First-principles data

Ti2Ni2Ir2ZnAl in P-4m2 | r2SCAN | computed band gap E_g: 0.00 eV
HfPt5Si in P4/mmm | HSE06 | computed band gap E_g: 0.00 eV
K3YBi2S6 in C2/m | HSE06 | computed band gap E_g: 2.84 eV
C18H12O4S4 in P-1 | HSE06 | computed band gap E_g: 2.97 eV
Cs3Sb2Br9 in P-3m1 | HSE06 | computed band gap E_g: 2.38 eV; vs measured: optical gap = 2.52 eV (powder, absorption edge)
C14H19NO5S in P2_1 | HSE06 | computed band gap E_g: 5.59 eV
Ba3PuSb2O9 in P-3m1 | r2SCAN | computed band gap E_g: 0.00 eV
CaPuTiO6 in P-31c | HSE06 | computed band gap E_g: 2.49 eV
C6H13O3P in P2_1/m | HSE06 | computed band gap E_g: 7.40 eV
CaTaBO5 in C2/c | HSE06 | computed band gap E_g: 4.92 eV
Fr2NaAl3F12 in R-3m | HSE06 | computed band gap E_g: 9.09 eV
Rb3Tl2PuO6 in C2/m | HSE06 | computed band gap E_g: 2.82 eV